Experiment gives CdS (F-43m) a volume of 24.81 Å³/atom (diffraction).
Task: estimate the LDA result for CdS [P6$_3$mc].
Answer: average volume per atom 24.4 A^3/atom

Q: What does r2SCAN give for Pb4SO3 [P-43m]?
A: The average volume per atom is 24.7 A^3/atom.

Q: What does LDA give for Co3Al2Si [P-3m1]?
A: The average volume per atom is 10.7 A^3/atom.

Task: estimate the PBEsol result for ordered W$_{0.5}$Mo$_{0.5}$P$_{1.25}$As$_{0.75}$ [Cm].
Answer: average volume per atom 15.3 A^3/atom

Task: estimate the PBEsol result for InB$_2$ [P6/mmm].
Answer: average volume per atom 11.4 A^3/atom

Q: What does LDA give for ZrAu2Al [P63/mmc] (-0.8% biaxial strain in the (0001) plane)?
A: The average volume per atom is 17.6 A^3/atom.

Task: estimate the HSE06 result for RuAsP [P2/m].
Answer: average volume per atom 15.4 A^3/atom

Task: estimate the PBEsol result for Pt$_2$Ni$_3$Pb$_4$ [P3m1] (at a pressure of 9 GPa).
Answer: average volume per atom 17.5 A^3/atom

Task: estimate the r2SCAN result for Cu$_5$Zn$_2$Ga [I4/mmm].
Answer: average volume per atom 12.3 A^3/atom

Task: estimate the PET-OMAD-S (machine-learned potential) result for RbY$_2$TlSe$_4$ [P-6m2].
Answer: average volume per atom 28.7 A^3/atom

Q: What does PBEsol give for Sc$_4$Sb$_3$Se [Pmm2]?
A: The average volume per atom is 23.9 A^3/atom.

As measured, CS14 (R-3m) at ambient pressure has a volume of 25.30 Å³/atom (diffraction).
Q: What does rVV10 give for CS14 [R-3m] (at 1 GPa)?
A: The average volume per atom is 23.9 A^3/atom.